First-principles data

| crystal | space group | case | functional | remark | volume [Å^3/atom] | lab value |
|---|---|---|---|---|---|---|
| GaAl3N4 | P-4m2 | (001) biaxial strain, ε = -3.6% | DFT (r2SCAN) | - | 10.3 | - |
| CrPtS2 | R-3m | - | HSE12s | doubtful: it relaxed to a cell whose proportions differ from the given one's by over 8% | 17.8 | - |
| AgHg2AlTe4 | I-42m | at 3 GPa | DFT (r2SCAN) | - | 31.1 | - |
| stannite Cu2ZnGeSe4 | - | - | DFT (PBEsol) | - | 21.5 | volume = 21.73 Å³/atom (diffraction) |